First-principles data

Calculations on SnPbGe4 [Imm2] with r²SCAN yield a cell parameter a of 4.208 Å, a lattice parameter b of 12.85 Å, a unit cell dimension c of 6.106 Å, a mass per unit volume of 6.199 g/cc, a mean NN distance of 2.548 Å and a shortest center-to-vertex distance in the Sn coordination polyhedron of 2.656 Å.

Calculations on La3LuO6 [P3m1] (at 5 GPa) with HSE yield a cell parameter a of 3.816 Å, a unit cell dimension c of 11.80 Å, a mass per unit volume of 7.670 g/cc, a mean NN distance of 2.331 Å, a shortest center-to-vertex distance in the Lu coordination polyhedron of 2.146 Å and a first-shell Lu bond distance (max.) of 2.244 Å.

With HSE, we obtain for copper(I) arsenide [Pm-3m] a cell parameter a of 4.593 Å, a mass per unit volume of 4.550 g/cc, a mean NN distance of 2.297 Å and an average distance d_avg from As to the 6 nearest atoms of 2.297 Å. Experiment gives Cu3As (hexagonal) a density of 7.85 g/cm³.

Calculations on W2MoS5Se [Cm] with r2SCAN+D3(BJ) yield a cell parameter a of 16.58 Å, a lattice parameter b of 3.190 Å, a unit cell dimension c of 6.526 Å, a mass per unit volume of 7.047 g/cc, a mean NN distance of 2.415 Å and a β angle of the conventional unit cell of 106.3 °.

Calculations on Cd3Zn2S4Te [R3m] with r²SCAN yield a cell parameter a of 4.121 Å, a unit cell dimension c of 50.56 Å, a mass per unit volume of 4.851 g/cc and a mean NN distance of 2.457 Å.

Calculations on orthorhombic lanthanum lutetium oxide (-1% axial strain in the [100] direction) with r²SCAN yield a cell parameter a of 5.949 Å, a lattice parameter b of 8.398 Å, a unit cell dimension c of 5.837 Å, a mass per unit volume of 8.243 g/cc, a mean NN distance of 2.237 Å and a shortest center-to-vertex distance in the O coordination polyhedron of 2.193 Å.

With r²SCAN, we obtain for GeSi2 [Imma] (+0.5% uniaxial strain along [010]) a cell parameter a of 3.896 Å, a lattice parameter b of 11.75 Å, a unit cell dimension c of 5.500 Å, a mass per unit volume of 3.398 g/cc, a mean NN distance of 2.374 Å and a shortest center-to-vertex distance in the Ge coordination polyhedron of 2.406 Å.

Calculations on LuMoO4Cl [P-1] with r²SCAN yield a cell parameter a of 5.883 Å, a lattice parameter b of 6.464 Å, a unit cell dimension c of 6.849 Å, a mass per unit volume of 5.254 g/cc, a mean NN distance of 1.960 Å and a shortest center-to-vertex distance in the Cl coordination polyhedron of 2.677 Å. As measured, it has a = 5.914, c = 6.814 Å (on the paper's own axes).